Simulation summary

Crystal  Space group  Case  Theory  Remark  Result  experimental value
rhombohedral Bi2HfBa  R-3m, #166  -  MS-PBEl  -  volume per atom 33.9 A^3/atom  -
Hf2S3Se  Pm  -0.75% biaxial strain in the (100) plane  CAM-B3LYP  -  computed lowest direct band-gap energy E_dir 4.272 eV  -
Hg5ZnS5Te  Cm  on the lattice of Pb5ZnS5Te  PBEsol  without LO-TO splitting  maximum zone-center phonon frequency (no LO-TO splitting) 320 cm^-1  -
tetragonal GaIn5S8  I-4, #82  at 4 GPa  PBEsol  -  electronic density of states near the Fermi level (within about 0.4 eV) 0.202 states/eV per atom  -
rhombohedral SrB2SiO6  R-3, #148  -  r2SCAN  without LO-TO splitting  maximum zone-center phonon frequency (no LO-TO splitting) 1266 cm^-1  -
MgGa2SiP4  I-42m  on the lattice of MgGa2SiAs4  HSE06  -  computed energy gap 1.88 eV  -
orthorhombic Au4MnTi  Cmmm, #65  -  LDA (VWN)  -  net magnetic moment μ 0.74 μ_B/atom  -
tetragonal Al3PAs2  I-4m2, #119  -  PBEsol  -  lowest Γ-point phonon frequency excluding acoustic modes (imaginary reported as negative) 88.24 cm^-1; average high-frequency dielectric constant 9.148; direction-averaged lattice contribution to the thermal conductivity at room temperature 43.57 W/m·K; κ_L (⊥ c, 300 K) 47.99 W/m·K; isotopically pure lattice thermal conductivity κ_pure at room temperature, averaged over x, y and z 43.57 W/m·K; orientationally averaged refractive index in the long-wavelength limit 3.025  -
tetragonal In2Cu2Co2TiZr  P-4m2, #115  +1.6% biaxial strain in the (110) plane  PBEsol  -  lowest Γ-point phonon frequency excluding acoustic modes (imaginary reported as negative) 60.40 cm^-1  -
hexagonal PtSrO3  P6_3mc, #186  -  PBEsol+U  -  elastic modulus C11 103.0 GPa; elastic modulus C12 31.89 GPa; elastic modulus C13 29.86 GPa; elastic modulus C33 269.8 GPa; elastic modulus C44 -0.93 GPa  -
ScSb3SeTe5  R3m  -  r2SCAN+D3(BJ)  doubtful: two programs disagree under rVV10  unit cell dimension c 61.04 angstrom  -
tetragonal MgLaAsO  P4/nmm, #129  -  PBEsol  doubtful  hole effective mass m_h* harmonically averaged over directions 0.426 m_0  -
tetragonal W2MgBaO8  I-4m2, #119  -  r2SCAN  without LO-TO splitting  maximum zone-center phonon frequency (no LO-TO splitting) 1008 cm^-1  -
rhombohedral OsFrF6  R-3m, #166  -  HSE06  -  highest spin moment of any atom 1.727 μB  -
RuPt7  Fm-3m  -  PET-OMAD-S (machine-learned potential)  without LO-TO splitting  maximum zone-center phonon frequency (no LO-TO splitting) 205 cm^-1  -
tetragonal ZnRh2Nb  P4/mmm, #123  -  vdW-DF2  without LO-TO splitting  maximum zone-center phonon frequency (no LO-TO splitting) 198 cm^-1  -
monoclinic Lu2C3N6  C2/m, #12  -  r2SCAN  -  density 5.895 g cm⁻³; avg. NN distance r_NN 1.414 angstrom; length of lattice vector a 14.04 angstrom; b 3.672 angstrom; unit cell dimension c 5.161 angstrom; conventional unit-cell parameter β 95.81 degrees  -
tetragonal KRb3Se2  P-4m2, #115  on the lattice of Rb3KS2  HSE06  -  computed energy gap 2.90 eV  -
orthorhombic CdZnSSe  Pmm2, #25  -  RS-DDH  -  computed lowest direct band-gap energy E_dir 1.971 eV  Cd0.5Zn0.5S0.5Se0.5 (wurtzite, P63mc): band gap 2.43 eV (film, 300 K, optical transmission)
monoclinic Ti2LaKO6  C2/m, #12  -  HSE06+BSE  doubtful  lowest direct exciton binding energy 1.255 eV; E_opt (first bright exciton) 3.913 eV; RI at 589 nm (incl. excitons) 1.980  -
BeHF  I212121  -  HSE06+BSE  -  lowest direct exciton binding energy 1.688 eV; E_opt (first bright exciton) 6.155 eV; RI at 589 nm (incl. excitons) 1.582  -
hexagonal WC  -  +1.5% biaxial strain in the (11-20) plane  PET-MAD-S 1.6 (machine-learned potential)  -  lowest Γ-point phonon frequency excluding acoustic modes (imaginary reported as negative) 546.5 cm^-1  -
rhombohedral NiPt  R-3m, #166  on the lattice of CuNi  TM  -  electronic density of states near the Fermi level (within about 0.2 eV) 0.957 states/eV per atom; average Fermi velocity 4.560 10⁵ m/s; spin polarisation near the Fermi level -49.74 %; highest spin moment of any atom 0.675 μB  unstrained Ni0.5Pt0.5 (alloy, Fm-3m): ordered moment 0.28 μB (for Ni, magnetic diffuse neutron scattering)
tetragonal Zn4FeMn  P4/mmm, #123  +1.6% uniaxial strain along [100], other dimensions held  PET-OMat-S (machine-learned potential)  -  strain energy 1.691 meV per atom; applied uniaxial stress (σ > 0 for tension) 2.336 GPa  -